Na2PbP2O7 (P-1): calculated and measured properties

Volume
- calculated, r²SCAN: 13.18 Å³/atom
- calculated, HSE06+D3: 12.76 Å³/atom
- lab: 13.46 Å³/atom (diffraction)